Simulation summary

When Zr$_{3}$MoSi$_{2}$ (Fmm2, #42) is calculated with vdW-DF3-opt2, the cell volume per atom is 17.7 Å³/atom.
When SrMgSe$_{2}$ (R-3m, #166) (+1% biaxial strain in the (0001) plane) is calculated with PBEsol0, the calculated band-gap energy is 3.60 eV.
When GaAl$_{2}$BP$_{4}$ (R3m, #160) (+2.4% biaxial strain in the (0001) plane) is calculated with HSE, the calculated minimum direct energy gap is 1.565 eV.
We ran r²SCAN on ordered Mo$_{0.5}$W$_{0.5}$SiC$_{2}$ (P3m1, #156) and found that its ΔH$_{f}$ is 0.13 eV per atom.
We ran WC on IrPtCuAl (F-43m) and found that its near-Fermi-level density of states (DOS, window half-width ≈ 0.2 eV) is 0.367 states/eV per atom and its mean magnitude of the group velocity on the Fermi surface is 5.981 10⁵ m/s.
We ran GGA-PBEsol on SrCu$_{2}$Si$_{2}$ (I4/mmm, #139) and found that its ρ(300 K) is 9.6 μΩ·cm.
When LaTlSe2 (R-3m) is calculated with GGA-PBEsol, the ΔH$_{f}$ is -1.39 eV per atom.
When Ca$_{2}$CuO$_{3}$ (Immm, #71) is calculated with optB88-vdW (remark: without LO-TO splitting), the ω$_{max}$(Γ) is 625 cm-1. Measurements on it find a highest zone-centre phonon of 670 cm⁻¹ (powder, FTIR transmission).
We ran GGA-PBEsol on Na2MgSnSe4 (I-4) (at 1.5 GPa) and found that its static relative permittivity is 10.8.
We ran vdW-DF2 on MnSiO3 (R-3) (remark: without LO-TO splitting) and found that its ω$_{max}$(Γ) is 724 cm-1.
When ScInW2O8 (P-3m1) is calculated with evGW0@r2SCAN, the calculated band-gap energy is 7.13 eV.
When IrPt$_{3}$Si$_{8}$ (Pm-3m, #221) is calculated with MS-B86bl, the ΔH$_{f}$ is -0.48 eV per atom.
When ordered MgS$_{0.2}$Se$_{0.2}$Te$_{0.6}$ (R3m, #160) (-0.8% uniaxial strain along [0001]) is calculated with GW (G0W0@PBEsol), the calculated band-gap energy is 2.85 eV.
When LiCa2PSe (P4/mmm) (-4.5% biaxial strain in the (001) plane, other dimensions held) is calculated with GGA-PBEsol (remark: doubtful), the direction-averaged optical dielectric constant is 7.439 and the long-wavelength index of refraction (isotropic average) is 2.728.
We ran DD-RSH-CAM on AgAlO2 (Pna21) and found that its calculated band-gap energy is 3.98 eV. In experiments on AgAlO2 (Pna21), the band gap is 2.8 eV (powder).
When ZrSn$_{3}$S$_{6}$Se$_{2}$ (R-3m, #166) is calculated with r²SCAN (remark: doubtful), the isotropic average of the lattice thermal conductivity tensor at 300 K is 2.025 W/mK, the κ$_{ph}$(300 K) perpendicular to the c axis is 1.876 W/mK, the c-axis phonon thermal conductivity κ$_{ph}$ at T = 300 K is 2.323 W/mK and the average κ$_{L}$ at 300 K (isotopically pure) is 2.039 W/mK.
We ran PET-OMAD-S (machine-learned potential) on zincblende MgSe (F-43m, #216) (-1.2% biaxial strain in the (111) plane) and found that its cell volume per atom is 25.8 Å³/atom.
We ran r²SCAN on Ga$_{4}$NP$_{3}$ (Pmm2, #25) and found that its lattice parameter a is 3.692 angstrom, its b-axis lattice constant is 7.431 angstrom, its unit-cell parameter c is 5.167 angstrom, its mass per unit volume is 4.520 g/cm³ and its average distance from each atom to its closest neighbor is 2.164 angstrom.
When CaCuSi$_{3}$ (I4mm, #107) is calculated with GGA-PBEsol, the C33 is 160.5 GPa, the C44 is 64.58 GPa, the free-carrier plasma energy averaged over all directions is 5.651 eV, the in-plane Drude plasma frequency is 6.632 eV, the Drude plasma frequency for light polarized along c is 2.797 eV and the product of resistivity and electron mean free path, averaged over directions is 16.80 10⁻¹⁶ Ω m².
We ran r²SCAN on RbKNaSb (P6$_{3}$mc, #186) and found that its hole conductivity effective mass (directional harmonic mean) is 0.775 m_e.
When CuAlSe$_{2}$ (P4$_{2}$/m, #84) (+0.75% biaxial strain in the (001) plane) is calculated with GGA-PBEsol, the calculated minimum direct energy gap is 2.710 eV. Measurements on unstrained CuAlSe2 (I-42d) find a band gap of 2.5 eV (optical absorption and thermoreflectance).
When CsRbInBr$_{5}$ (Pmmm, #47) is calculated with optB88-vdW (remark: doubtful), the hole conductivity effective mass (directional harmonic mean) is 1.111 m_e.
When FrK$_{3}$F$_{4}$ (Cmmm, #65) is calculated with r²SCAN, the min. optical phonon freq. at Γ (imag. as negative) is 51.37 cm-1.
When Pb$_{2}$ZnO$_{2}$Br$_{2}$ (C2/m, #12) (on the lattice of Pb2ZnO2I2) is calculated with HSE, the calculated minimum direct energy gap is 3.515 eV.
When VInSbF$_{6}$ (P3, #143) is calculated with DFT-LDA, the net spin moment is 0.33 μB/atom.
We ran r²SCAN on PtCd$_{2}$ (Fm-3m, #225) and found that its mass per unit volume is 10.74 g/cm³, its average distance from each atom to its closest neighbor is 2.763 angstrom, its lattice parameter a is 6.380 angstrom and its average distance from the Cd site to its 4 nearest neighbors is 2.763 angstrom.
We ran GGA-PBEsol on cubic InN (-0.8% biaxial strain in the (001) plane) (remark: without LO-TO splitting) and found that its ω$_{max}$(Γ) is 461 cm-1. Measurements on InN (F-43m) find a highest zone-centre phonon of 457 cm⁻¹ (film, Raman scattering).
We ran mBEEF on Ba$_{2}$Nb$_{2}$O$_{7}$ (C2/m, #12) (-1.5% uniaxial strain along [010]) and found that its strain energy is 0.430 meV atom⁻¹ and its σ$_{uniaxial}$ (tensile > 0) is -0.360 GPa.
When TiCo$_{2}$Pt (P4/mmm, #123) (-1.5% biaxial strain in the (001) plane) is calculated with r²SCAN (remark: doubtful), the net spin moment is 0.46 μB/atom.
When ordered Mg$_{0.5}$Cd$_{0.5}$Se (P-4m2, #115) (+1.5% biaxial strain in the (100) plane) is calculated with HSE, the calculated minimum direct energy gap is 2.214 eV.
When Hf$_{4}$IrAu (P4/mmm, #123) is calculated with r²SCAN, the near-Fermi-level density of states (DOS, window half-width ≈ 0.2 eV) is 0.465 states/eV per atom.
We ran AM05 on Mn3FeNi2 (P4/mmm) and found that its near-Fermi-level density of states (DOS, window half-width ≈ 0.4 eV) is 1.080 states/eV per atom, its DOS spin polarization near E$_{F}$ is 16.00 % and its largest local magnetic moment (spin contribution) is 3.318 Bohr magnetons.